How well do first-principles methods describe 1T-TiTe2 (P-3m1)?

Bulk modulus. Calculations give 35.22 GPa with rev-vdW-DF2, 31 GPa with r2SCAN+rVV10, 21 GPa with r²SCAN, 33.02 GPa with r2SCAN+D3(BJ), 37.77 GPa with vdW-DF3-opt1, 41.96 GPa with PBE+D3(BJ) and 28 GPa with r2SCAN+D4. Experiment gives 28.6 GPa (1T, CdI2-type trigonal, powder, high-pressure synchrotron XRD).

Resistivity at 300 K. Calculations give 88 μΩ cm with r²SCAN, 48 μΩ cm with PBEsol+SOC and 42.27 μΩ cm with PBEsol. In the lab it is 439 μΩ cm (single crystal, 295 K).

Lattice constant a. Calculations give 3.69 Å with AM05, 3.969 Å with vdW-DF2, 3.802 Å with r2SCAN0, 3.771 Å with r2SCAN+D3, 3.772 Å with HSE06, 3.762 Å with PBE, 3.753 Å with rev-vdW-DF2, 3.744 Å with vdW-DF3-opt2, 3.748 Å with optB86b-vdW, 3.696 Å with PBEsol, 3.804 Å with r²SCAN, 3.666 Å with LDA, 3.783 Å with PBE0 and 3.768 Å with SCAN. Experiment gives 3.763 Å.